MgZr2 [C2/m] was studied in DFT-HSE06, where its calculated E<sub>gap</sub> equals 0.00 eV.
CaHfO3 [R3c] was studied in DFT-HSE06, where its calculated E<sub>gap</sub> equals 6.46 eV.
Be<sub>3</sub>ZnSe<sub>4</sub> [P-43m] (biaxially strained by +1.5% in the (110) plane, cell otherwise fixed) was studied in DFT-HSE06, where its calculated E<sub>gap</sub> equals 3.57 eV.
Ge<sub>3</sub>Si<sub>2</sub>C [P3m1] (biaxial ε<sub>∥</sub> = +1%, (10-10) plane) was studied in DFT-HSE06, where its calculated E<sub>gap</sub> equals 0.00 eV.
lutetium sesquisulfide (Lu<sub>2</sub>S<sub>3</sub>) [Fddd] was studied in DFT-PBEsol, where its calculated E<sub>gap</sub> equals 1.39 eV. Experimentally, Lu2S3 (corundum, R-3c) has a band gap of 3.18 eV.
SrZnAg [P-6m2] (in the unit cell of SrAuAg) was studied in DFT-r2SCAN, where its calculated E<sub>gap</sub> equals 0.00 eV.
ZrHf<sub>2</sub>SSe<sub>5</sub> [P3m1] (-1.5% [11-20] uniaxial strain) was studied in r²SCAN0, where its calculated E<sub>gap</sub> equals 1.76 eV.
cubic rhenium(VI) oxide (at a pressure of 12 GPa) was studied in DFT-PBEsol, where its calculated E<sub>gap</sub> equals 0.00 eV. Experiment gives ReO3 (Pm-3m) at ambient pressure a band gap of 0 eV (a metal, no gap).
Within DFT-HSE06, B<sub>2</sub>NP [P-4m2] (biaxial ε<sub>∥</sub> = +1.2%, (110) plane) is found to have a calculated E<sub>gap</sub> of 2.15 eV.
CuTi<sub>2</sub>As<sub>3</sub> [P-4m2] (in the unit cell of CuHf<sub>2</sub>As<sub>3</sub>) was studied in WC, where its calculated E<sub>gap</sub> equals 0.00 eV.
Pd5AgS [P4/mmm] (on the lattice of Pd5AgSe) was studied in DFT (LDA), where its calculated E<sub>gap</sub> equals 0.00 eV.
La3Tl3Se2STe3 [Cm] was studied in DFT-PBEsol, where its calculated E<sub>gap</sub> equals 1.23 eV.
rocksaline MgMoN<sub>2</sub> (biaxially strained by +3% in the (0001) plane, cell otherwise fixed) was studied in DFT-HSE06, where its calculated E<sub>gap</sub> equals 0.74 eV.
WZrTa<sub>2</sub>Ge<sub>2</sub> [I4mm] (in the unit cell of HfZrTa<sub>2</sub>Ge<sub>2</sub>) was studied in WC, where its calculated E<sub>gap</sub> equals 0.00 eV.
ZrTiAg [P4/nmm] was studied in DFT-HSE06, where its calculated E<sub>gap</sub> equals 0.00 eV.
Within DFT-r2SCAN, SnZrSi2O7 [C2] (on the lattice of SnZrGe2O7) is found to have a calculated E<sub>gap</sub> of 3.48 eV.
Within DD-r²SCANH, rubidium tellurite (Rb<sub>2</sub>TeO<sub>3</sub>) [P321] (in the unit cell of Cs<sub>2</sub>TeO<sub>3</sub>) is found to have a calculated E<sub>gap</sub> of 6.71 eV.
YInSc<sub>2</sub>Al<sub>2</sub>N<sub>6</sub> [Cm] was studied in DD-RSH-CAM, where its calculated E<sub>gap</sub> equals 2.48 eV.
Within DFT-HSE06, Zr<sub>3</sub>B<sub>4</sub> [Immm] is found to have a calculated E<sub>gap</sub> of 0.00 eV.
Within AM05, CaLa<sub>2</sub>Ir [R3m] is found to have a calculated E<sub>gap</sub> of 0.00 eV.
Within revPBE0, trimagnesium dinitride (Mg<sub>3</sub>N<sub>2</sub>) [P6<sub>3</sub>/mmc] (biaxial ε<sub>∥</sub> = +3%, (0001) plane) is found to have a calculated E<sub>gap</sub> of 3.03 eV. Experimentally, unstrained Mg3N2 (Ia-3) has a band gap of 2.8 eV.
RaSrSTe [R3m] (in the unit cell of BaSrSTe) was studied in WC, where its calculated E<sub>gap</sub> equals 1.56 eV.
Within DFT-HSE06, Ag<sub>2</sub>CdSiS<sub>4</sub> [Pmn2<sub>1</sub>] is found to have a calculated E<sub>gap</sub> of 2.21 eV. Measurements on it find a band gap of 2.56 eV (powder, diffuse reflectance).
Sr<sub>3</sub>GeO<sub>5</sub> [P-43m] (in the unit cell of Ba<sub>3</sub>GeO<sub>5</sub>) was studied in DFT-HSE06, where its calculated E<sub>gap</sub> equals 3.48 eV.